Simulation summary

crystal, space group, system, observed, functional, remark, result
hexagonal Sb2Te, P-3m1, -0.8% uniaxial strain along [1-100], -, vdW-DF, -, "density of states within about 0.2 eV of the Fermi level 0.076 states/eV per atom; energy relative to the unstrained cell 0.285 meV/atom; uniaxial stress, positive in tension -0.290 GPa"
Hf4GaSnN2, P-6m2, -, -, MACE-MPA-0 (machine-learned potential), -, volume 16.1 Å³/atom
Nb2Ge, P4/nmm, -, -, PBEsol+DMFT, -, largest lasting moment of a d shell in the paramagnet 0.071 μB; largest instantaneous moment of a d shell 1.740 μB; mass enhancement of the quasiparticles 1.104
LaPtSn2Si, I4mm, -, -, DFT (PBEsol), -, density of states within about 0.2 eV of the Fermi level 0.305 states/eV per atom
AlB2, P6/mmm, +0.5% [0001] uniaxial strain, "unstrained AlB2 (hexagonal AlB2-type, P6/mmm): highest zone-centre phonon = 980 cm⁻¹ (Raman scattering)", DFT (PBEsol), without LO-TO splitting, highest zone-center phonon 987 cm-1
Cd2Mg2ZnSe5, R3m, -, -, DFT-LDA, -, electron effective mass 0.11 m_e
Cd3Al2GaSb3Te3, Cm, -, -, PET-MAD-S 1.6 (machine-learned potential), -, formation energy -0.39 eV/atom
CaCuPtSi2, I-4m2, -, -, r2SCAN meta-GGA, -, formation energy -0.71 eV/atom
Hf2PdSb3, P-4m2, -, -, DFT-LDA, -, density of states within about 0.4 eV of the Fermi level 0.520 states/eV per atom
PdSbAs, Pmn21, +0.8% equibiaxial strain in (001), -, DFT-LDA, -, "density of states within about 0.2 eV of the Fermi level 0.391 states/eV per atom; energy relative to the unstrained cell 1.612 meV/atom; mean in-plane stress, positive in tension 1.617 GPa"
Zr4Fe2Ni2Bi3Sb, C2, -, -, PET-OMat-S (machine-learned potential), without LO-TO splitting, highest zone-center phonon 244 cm-1
ZrCuAg, P4/nmm, -, -, MACE-MPA-0 (machine-learned potential), doubtful: it relaxed to a cell whose proportions differ from the given one's by over 8%; without LO-TO splitting, highest zone-center phonon 181 cm-1
LaNi2Ga2, I4/mmm, -, -, MACE-MPA-0 (machine-learned potential), -, formation energy -0.55 eV/atom
Ba2HfSe4, I4/mmm, +1% equibiaxial strain in (001), -, mBEEF, -, volume 31.7 Å³/atom
Sc2RuZn2, I4/mmm, -, -, DFT (PBEsol), -, bulk modulus 106 GPa
MgCd2HgO4, Cmmm, -, -, r2SCAN meta-GGA, -, volume 12.5 Å³/atom